1. Ga<sub>2</sub>SeS (space group No. 187), ε = +2% along [1-100], all other strain components zero: PBE+D3(BJ) CBM effective mass 0.15 mₑ
2. ScAuGe (space group No. 186), at p = 10 GPa: PET-MAD-S 1.6 (machine-learned potential) volume 17.2 Å3/atom [measured: ScAuGe (P63mc) at ambient pressure: volume = 18.34 Å³/atom (diffraction)]